Calculated properties

PtTe2 [P2_1/c] / r2SCAN+D4 / volume per atom 24.9 Å^3/atom [expt.: PtTe2 (P-3m1): volume = 24.43 Å³/atom (diffraction)]